DFT results

Formula & Space group & Case & lab value & Functional & Remark & Result \\
\hline
monoclinic Sr$_2$Lu$_4$ZnO$_9$ & C2/m & - & - & hybrid DFT (HSE06) & - & computed bandgap 5.0 eV \\
Rb2Fe2O3F2 & R32 & - & - & DFT-PBE & - & mean atomic volume 22 A^3/atom \\
orthorhombic CrNbO$_4$ & Cmmm & start: HSE06 & CrNbO4 (alloy, P42/mnm): band gap 2.39 eV (UV-vis diffuse reflectance) & G0W0 from HSE06 & - & G₀W₀(HSE06) fundamental gap 2.37 eV; spin-conserving E$_g$^dir (G0W0/HSE06) 2.40 eV; CBM spin splitting ΔE$_{CBM}$ (G₀W₀/HSE06) 0.00 eV; valence band edge spin splitting (HSE06+G0W0) 0.00 eV \\
orthorhombic CaHfO$_3$ & Cmcm & - & - & r2SCAN+rVV10 & - & magnetic moment per atom 0.0 μB per atom \\
hexagonal LiMo$_3$S$_3$ & P6$_3$/m & - & - & DFT (r2SCAN) & - & mass per unit volume 4.54 g/cc; decomposition energy ΔE$_d$ (compound minus competing phases) 78 meV per atom; cohesive energy 4.73 eV atom⁻¹ \\
cubic NiCr$_2$O$_4$ & - & - & volume 10.24 Å³/atom (302 K, diffraction) & DFT-PBE & - & mean atomic volume 10 A^3/atom \\
monoclinic CoVCl$_6$ & C2 & - & - & r2SCAN+U & - & mean atomic volume 24 A^3/atom \\
Ba2DyBiO6 & Fm-3m & - & - & hybrid DFT (HSE06) & 4f levels left out & computed bandgap 3.9 eV \\
tetragonal KGaS$_2$ & I$\bar{4}$2d & - & - & DFT (r2SCAN) & - & formation enthalpy -1.2 eV atom⁻¹ \\
orthorhombic Ti$_2$ClF$_5$ & Amm2 & - & - & r2SCAN+rVV10 & - & mass per unit volume 2.69 g/cc; decomposition energy ΔE$_d$ (compound minus competing phases) 63 meV per atom; cohesive energy 5.28 eV atom⁻¹ \\
RuP4H4 & C2/m & - & - & DFT (r2SCAN) & - & magnetic moment per atom 0.0 μB per atom \\
hexagonal AlB$_4$O$_6$N & P6$_3$mc & - & - & DFT (r2SCAN) & - & computed bandgap 8.4 eV \\
tetragonal BaRuP & P4/nmm & - & - & DFT-PBEsol & - & ω$_{log}$ 14.4 meV; λ⟨ω²⟩ 122 meV² \\
cubic Sc$_2$ReIr & Fm$\bar{3}$m & - & - & DFT (r2SCAN) & - & magnetic moment per atom 0.1 μB per atom \\
triclinic Ca$_2$Cr$_5$O$_{10}$ & P$\bar{1}$ & - & - & r2SCAN+U & - & mean atomic volume 12 A^3/atom \\
trigonal TlCu$_3$S$_2$ & P$\bar{3}$m1 & - & TlCu3S2 (C2/m): formation enthalpy -145.8 kJ/mol (298 K, EMF) & hybrid DFT (HSE06) & - & formation enthalpy -0.3 eV atom⁻¹ \\
rhombohedral YHfZr$_2$N$_4$ & R3m & - & - & DFT (r2SCAN) & - & rigidity modulus 155.2 GPa; elastic modulus (E) 383 GPa \\
Co2(PO4)F & I41/amd & - & - & a study of an altermagnet's splitting in HSE06 (with r2SCAN+U+rVV10's k-mesh correction) & - & mean altermagnetic spin-splitting energy calculated with the HSE06 hybrid functional 0.092 eV \\
Rb2(OH)2·H2O & Imm2 & - & - & r2SCAN+rVV10 & - & computed bandgap 4.4 eV \\
SbF3 & P213 & - & SbF3 (Ama2): volume 16.76 Å³/atom (diffraction) & r2SCAN+D4 & - & mean atomic volume 18 A^3/atom \\
Th2Ge & I4/mcm & - & - & DFT (r2SCAN) & - & formation enthalpy -0.6 eV atom⁻¹ \\
NaMnVO4 & Cmcm & - & - & DFT (r2SCAN) & - & donor d-state share of the VB top or acceptor d-state share of the CB bottom (whichever is smaller) 60 % \\
trigonal SrMnCuP$_2$ & P3m1 & - & - & DFT (r2SCAN) & - & mass per unit volume 4.51 g/cc; decomposition energy ΔE$_d$ (compound minus competing phases) 49 meV per atom; cohesive energy 3.91 eV atom⁻¹; electronic density of states at the Fermi level N(E$_F$) 0.34 per eV per atom \\
rhombohedral NiPt & R$\bar{3}$m & - & NiPt (P4/mmm): formation enthalpy -0.096 eV/atom (298 K, calorimetry) & DFT (r2SCAN) & - & formation enthalpy -0.1 eV atom⁻¹ \\
rhombohedral TlCoS$_2$ & R$\bar{3}$m & - & - & DFT-PBE & - & formation enthalpy -0.3 eV atom⁻¹ \\
orthorhombic LiPO$_3$ & Aem2 & - & LiPO3 (monoclinic, P2/c): formation enthalpy -1254.8 kJ/mol (298 K) & r2SCAN0 & - & formation enthalpy -2.5 eV atom⁻¹ \\
monoclinic La$_3$Mn$_2$As$_2$F$_7$ & C2/m & - & - & r2SCAN+U & - & magnetic moment per atom 0.0 μB per atom \\
cubic ScTaFe$_4$ & F$\bar{4}$3m & double counting: fixed, kelvin: 600 & - & PBEsol+DMFT at 600 K with a fixed double counting & - & share of the density of states projected onto magnetic ions at the poorer gap edge in dynamical mean-field theory (0 if there is no gap or a wide band sets it) 0.0 % \\
MgCoGa & Pnma & - & - & DFT (r2SCAN) & - & formation enthalpy -0.1 eV atom⁻¹ \\
rhombohedral Na$_4$ScO$_2$F$_3$ & R$\bar{3}$m & - & - & DFT (r2SCAN) & - & computed bandgap 4.8 eV \\
orthorhombic Na$_3$GaTiO$_5$ & Pna2$_1$ & - & - & r2SCANh & - & formation enthalpy -2.4 eV atom⁻¹ \\
PuPd3B2 & P6/mmm & - & - & DFT-PBE & - & mean atomic volume 14 A^3/atom \\